Calculated properties

Crystal	Space group	System	expt.	Method	Remark	Result
Hf2GeN	P63/mmc, no. 194	-	-	r²SCAN-L	-	atomic volume 15.2 Å3/atom
GeC	R-3m	+3% biaxial strain in the (10-10) plane, other dimensions held	-	GFN1-xTB (tight binding)	-	calculated Eg 0.54 eV
inverse perovskite Sc3InN	-	[111] axis strained uniaxially by -2%	-	HSE06	-	calculated Eg 0.00 eV
AlSb	F-43m	-2% biaxial strain in the (111) plane	unstrained AlSb (zincblende, F-43m): band gap 1.62 eV	PBEsol+SOC	-	calculated Eg 0.71 eV
RuPdSi	F-43m, no. 216	-	-	LDA	-	electronic density of states near the Fermi level (within about 0.2 eV) 0.670 states/eV per atom; average electron speed at the Fermi level 5.286 10⁵ m/s; G_VRH 70.56 GPa; E_VRH 191.7 GPa; single-crystal elastic constant C11 403.2 GPa; single-crystal elastic constant C12 137.1 GPa
CaAlSi	Imma	-	-	SG4	-	formation energy from the elements -0.40 eV per atom
Al7NP3As3	R3m, no. 160	-	-	r2SCAN	-	electron band mass 0.26 mₑ
Ba2ZrPbO6	Fm-3m	-1% uniaxial strain along [111]	-	r2SCAN	-	calculated minimum direct band gap 2.881 eV
Hf2RuCu	Fm-3m, no. 225	-	-	HSE06	-	calculated Eg 0.00 eV
TaNbWMo	P4mm	-	-	r2SCAN	-	formation energy from the elements -0.12 eV per atom
KNaTl2I4	P2/m, no. 10	+3% strain along [100], no Poisson relaxation	-	PBEsol	without LO-TO splitting	maximum zone-center phonon frequency (no LO-TO splitting) 121 cm⁻¹
Pb4SeTe3	P4/mmm, no. 123	-	-	HSE06	-	lattice constant a 4.553 angstrom; unit cell dimension c 12.88 angstrom; density 8.024 g/cm3; nearest-neighbor distance averaged over all atoms 3.175 angstrom; distance from lead to the closest atom in its first coordination shell 3.113 angstrom; maximum distance from Pb to its first-shell neighbors 3.328 angstrom
Mg3ZnSe4	Amm2, no. 38	(010) in-plane biaxial strain of +2%	-	PBEsol	-	calculated Eg 1.86 eV
HfPt3S8	P-3m1, no. 164	-	-	r²SCAN+rVV10	-	mh* (harmonic average over directions) 1.539 mₑ
CuGaSe2	Pm	at 0.5 GPa	-	PET-OMAD-S+D3(BJ) (machine-learned potential)	-	lowest zone-center optical phonon frequency (negative if imaginary) 61.35 cm⁻¹
wurtzite CdSe	P63mc, no. 186	[11-20] axis strained uniaxially by +1.5%	unstrained CdSe (P63mc): volume 28.05 Å³/atom (diffraction)	LDA	-	atomic volume 27.7 Å3/atom